fluorite-type RaF2 | r2SCAN | calculated band gap 6.61 eV
Bi3ScO6 (space group Ia-3) | HSE06 | calculated band gap 3.26 eV
hexagonal Y2O2S | GW (G₀W₀@r²SCAN) | calculated band gap 4.85 eV; vs measured: band gap 4.7 eV
Cu2ZnSiTeSe3 (space group Cm) | DD-r²SCANH with spin-orbit coupling | calculated band gap 1.29 eV
NaBaAlH6 (space group Pnma) | r2SCAN | calculated band gap 3.14 eV
Ca2AuN (space group Cmcm) | r2SCAN | calculated band gap 0.00 eV
ordered W0.25Mo0.75Se2 (space group P-6m2) | HSE06 | calculated band gap 1.38 eV
AuCu3-type LuPt3 | r2SCAN | calculated band gap 0.00 eV
PbCu2Se2S (space group Cmc21) | r2SCAN | calculated band gap 0.00 eV
C6H4P4N2F8 (space group P-1) | DD-r²SCANH | calculated band gap 7.17 eV
ordered PbZr0.5Ti0.5O3 (space group I4mm) | r2SCAN | calculated band gap 2.62 eV
scheelite-type BaMoO4 (space group I41/a) | HSE06 | calculated band gap 5.59 eV; vs measured: optical gap 4.43 eV (at an unstated temperature, by optical absorption, on a single crystal)
Ba3Sn2 (space group P43212) | HSE06 | calculated band gap 0.75 eV
Ag2CuVTe4 (space group P-42m) | an optimally tuned hybrid with spin-orbit coupling | calculated band gap 1.02 eV
chalcopyrite AgInS2 (space group I-42d) | HSE06 | calculated band gap 1.52 eV; vs measured: band gap 1.9 eV (chalcopyrite, direct, at unspecified low temperature, electroreflectance)
MgZr2O5 (space group C2/c) | HSE06 | calculated band gap 5.89 eV